Q: What does r²SCAN+D3(BJ) give for HfZr2GeO8 (I-42m, No. 121)?
A: The V/N is 10.8 Å3/atom.

Task: estimate the PET-OMat-S (machine-learned potential) result for Ag2AlGaS4 (I-4, No. 82).
Answer: V/N 21.9 Å3/atom

Q: What does PBEsol give for kotulskite (PdTe) (P63/mmc) (+1.2% uniaxial strain along [1-100])?
A: The V/N is 21.1 Å3/atom.
When unstrained PdTe (P63/mmc) is measured, the volume is 21.17 Å³/atom (diffraction).

Task: estimate the rVV10 result for delafossite AgAlO2 (R-3m, No. 166).
Answer: V/N 11.5 Å3/atom
Experimentally, AgAlO2 (P63/mmc) has a volume of 11.09 Å³/atom (diffraction).

Q: What does HSE06 give for AgSn (Amm2)?
A: The V/N is 23.3 Å3/atom.

Task: estimate the HISS+SOC result for BaAgZn2 (R-3m, No. 166).
Answer: V/N 26.5 Å3/atom

Task: estimate the PBEsol result for TaIrAl (P-62m).
Answer: V/N 15.4 Å3/atom

Q: What does PET-MAD-S 1.6 (machine-learned potential) give for Cd6TeSe5 (P31m, No. 157)?
A: The V/N is 29.9 Å3/atom.

Q: What does PBEsol give for LaAlGa2 (P-3m1, No. 164)?
A: The V/N is 22.6 Å3/atom.

Task: estimate the r2SCAN result for Pd3Sn (I4/mmm, No. 139).
Answer: V/N 16.0 Å3/atom
Experimentally, Pd3Sn (Pm-3m) has a volume of 15.61 Å³/atom (diffraction).

Q: What does SevenNet-l3i5 (machine-learned potential) give for IrCo2Ga3 (P4/mmm, No. 123)?
A: The V/N is 12.8 Å3/atom.

Task: estimate the PET-MAD-S 1.6 (machine-learned potential) result for Sr2RuN2 (I4/mmm).
Answer: V/N 19.2 Å3/atom